Within r2SCAN+U, CoPtO3 [Fddd] is found to have a formation energy from the elements of -0.82 eV per atom.

orthorhombic SrSnO3 [Pnma] was studied in r²SCAN, where its formation energy from the elements equals -2.48 eV per atom.

PbReO3 [Imma] was studied in r²SCAN, where its formation energy from the elements equals -1.38 eV per atom.

Within r2SCAN+rVV10, triclinic Nb2V2O7F5 [P1] is found to have a formation energy from the elements of -2.94 eV per atom.

monoclinic CoVO4 [C2] was studied in r2SCAN+U, where its formation energy from the elements equals -1.74 eV per atom.

Within r2SCAN+U, triclinic FeSiF6 [P-1] is found to have a formation energy from the elements of -3.11 eV per atom.

Within r²SCAN, orthorhombic Fe3ScO6 [Pna21] is found to have a formation energy from the elements of -2.18 eV per atom.

Gd3MgN [Pm-3m] was studied in r²SCAN, where its formation energy from the elements equals -0.74 eV per atom.

Within r²SCAN, tetragonal CaWO4 (calcium tungsten oxide) [I41/amd] is found to have a formation energy from the elements of -2.82 eV per atom. When CaWO4 (I41/a) is measured, the formation enthalpy is -1645 kJ/mol, or -2.842 eV/atom (298 K, Barin's thermochemical tables).

rhombohedral CsBrO3 (caesium bromate) [R3m] was studied in r2SCAN0, where its formation energy from the elements equals -0.62 eV per atom. Experiment gives CsBrO3 (R3m) a formation enthalpy of -374.5 kJ/mol (single crystal, 298 K).

Within r2SCANh, Li5NCl2 [R-3m] is found to have a formation energy from the elements of -1.28 eV per atom.

monoclinic Sr2CoRuO6 [C2/m] was studied in r2SCAN+rVV10, where its formation energy from the elements equals -2.14 eV per atom.

Within r²SCAN, CaPdBi [Pnma] is found to have a formation energy from the elements of -0.82 eV per atom.

triclinic NiCrOF5 [P1] was studied in r2SCAN+U, where its formation energy from the elements equals -2.28 eV per atom.

Within GGA-PBE, orthorhombic Li2FeCrO4 [Imma] is found to have a formation energy from the elements of -1.81 eV per atom.

Within GGA-PBE, hexagonal NaF (sodium fluoride) [P63/mmc] is found to have a formation energy from the elements of -2.67 eV per atom. As measured, NaF (rock-salt, Fm-3m) has a formation enthalpy of -2.949 eV/atom.

Within r²SCAN, rhombohedral TmFe2O4 [R-3m] is found to have a formation energy from the elements of -2.41 eV per atom.

monoclinic Sb2Te3 (antimony tritelluride) [C2/c] was studied in r2SCAN+D4, where its formation energy from the elements equals 0.01 eV per atom. In experiments on Sb2Te3 (rhombohedral, R-3m), the formation enthalpy is -56.5 kJ/mol (298 K).

monoclinic FeRuTe4 [P21/c] was studied in r²SCAN, where its formation energy from the elements equals -0.19 eV per atom.

Within GGA-PBE, Sr5Sb3Cl [P63/mcm] is found to have a formation energy from the elements of -1.35 eV per atom.

monoclinic SnHPO4 (stannous hydrogen phosphate) [P21/c] was studied in r2SCAN+rVV10, where its formation energy from the elements equals -1.91 eV per atom.

Within GGA-PBE, tetragonal CdAu2I4 [I41/a] is found to have a formation energy from the elements of -0.29 eV per atom.

Within r2SCAN+U+rVV10, monoclinic NaMnPO4·H2O [P21] is found to have a formation energy from the elements of -2.02 eV per atom.

Within GGA-PBE, tetragonal AgAlI4 [I-4] is found to have a formation energy from the elements of -0.57 eV per atom.